First-principles data

NiSb2O6 (Cmmm)
functional: DFT-PBEsol
formation energy: -1.29 eV/atom

Al4SnSiTe2 (I-4)
functional: DFT-r2SCAN
formation energy: -0.17 eV/atom

chalcopyrite copper aluminum disulfide
functional: DFT (LDA)
volume per atom: 17.6 A^3/atom
measured: volume 18.38 Å³/atom (diffraction)

Re3NbS4Se4 (P-6m2)
functional: r2SCAN+D3(BJ)
volume per atom: 19.6 A^3/atom

Ga6Ni5Mn (Immm)
functional: DFT-HSE06
remark: not the ground state
calculated band-gap energy: 0.00 eV

perovskite cadmium titanate (Pnma), under uniaxial strain of +0.8% in the [001] direction
functional: DFT-r2SCAN
a-axis length: 5.421 Å
cell parameter along the b axis: 7.628 Å
length of lattice vector c: 5.365 Å
ρ: 6.235 g/cc
average nearest-neighbor distance ⟨dNN⟩: 2.030 Å
minimum distance from Ti to its nearest neighbors: 1.969 Å
measured: CdTiO3 (Pnma): a = 5.422, b = 7.619, c = 5.307 Å (300 K, high-resolution neutron powder diffraction, on the paper's own axes); unstrained CdTiO3 (perovskite type, Pnma): density 6.33 g/cm³ (X-ray cell volume)

Be12V (I4/mmm)
functional: DFT-r2SCAN
DOS within ~0.4 eV of EF: 0.189 states/eV per atom
spin polarization around the Fermi energy: -5.59 %
maximum local spin moment: 0.663 μ_B

Pt3Pd2Co3 (P3m1)
functional: EAM (force field)
shear modulus (VRH average): 58.97 GPa
Young's modulus (Voigt–Reuss–Hill average): 162.4 GPa
c11: 333.7 GPa
c12: 209.9 GPa
c13: 159.7 GPa
c33: 277.9 GPa

Zn4Cd4Se7Te (Pmm2)
functional: PBEsol+D3
hole effective mass (harmonic mean over directions): 0.189 m_0

tungsten digermanide (WGe2) (I4/mmm)
functional: WC
volume per atom: 15.0 A^3/atom

AgNi4Ca2As3 (P-4m2)
functional: PET-OMat-S (machine-learned potential)
shear modulus (VRH average): 33.35 GPa
Young's modulus (Voigt–Reuss–Hill average): 89.82 GPa
c11: 149.4 GPa
c12: 51.94 GPa
c13: 82.39 GPa
c33: 154.7 GPa

Ga2Pt4ScMg (Amm2)
functional: WC
DOS within ~0.2 eV of EF: 0.339 states/eV per atom